Simulation summary

InAl3Ga4As6Sb2 [Cm], +2.4% strain applied along the [100] axis / LDA (remark: doubtful: the gap is so narrow that the bands may be crossed or inverted) / calculated energy gap 0.14 eV
In6PAs5 [C222] / HSE06 / calculated energy gap 0.52 eV
CdCN2 [R-3m], -0.8% biaxial strain parallel to (0001) / ωB97X / calculated energy gap 8.39 eV
CuIr6Fe [P4/mmm], -2.4% strain applied along the [110] axis / r²SCAN / calculated energy gap 0.00 eV
Ga2AlIn3P3Sb3 [P31m], P31m-type order, 33% pairs of dissimilar atoms / HSE06 / calculated energy gap 0.63 eV
CTe2 [P42/mnm] / MN12-SX / calculated energy gap 1.34 eV
AuYSrS3 [Cmcm] / evGW0@r2SCAN / calculated energy gap 2.72 eV
MgCd5S3Te3 [Cm] / HSE06 / calculated energy gap 1.58 eV
laitakarite (Bi4Se3), -1.2% strain applied along the [0001] axis / HSEsol / calculated energy gap 0.00 eV
NbBiO4 [I41/amd] / LDA / calculated energy gap 2.68 eV; vs experiment: NbBiO4 (Pnna): band gap = 3.08 eV (powder, diffuse reflectance)
A15 Mo3Si, -1.5% strain applied along the [001] axis / r²SCAN / calculated energy gap 0.00 eV; vs experiment: unstrained Mo3Si (Pm-3n): band gap = 0 eV (a metal, no gap)
In [Immm] / PBEsol / calculated energy gap 0.00 eV; vs experiment: In (I4/mmm): band gap = 0 eV (a metal, no gap)
Ta2WSnS8 [Cm], at 1 GPa / vdW-DF3-opt1 / calculated energy gap 0.00 eV
Cd2CaS3 [C2/m], same cell size and shape as CaMg2S3 / HSE12 / calculated energy gap 3.08 eV
Hf2ZrCo [Cmc21] / HISS / calculated energy gap 0.00 eV
La4Au3Ge [Pmm2] / HSE06 / calculated energy gap 0.00 eV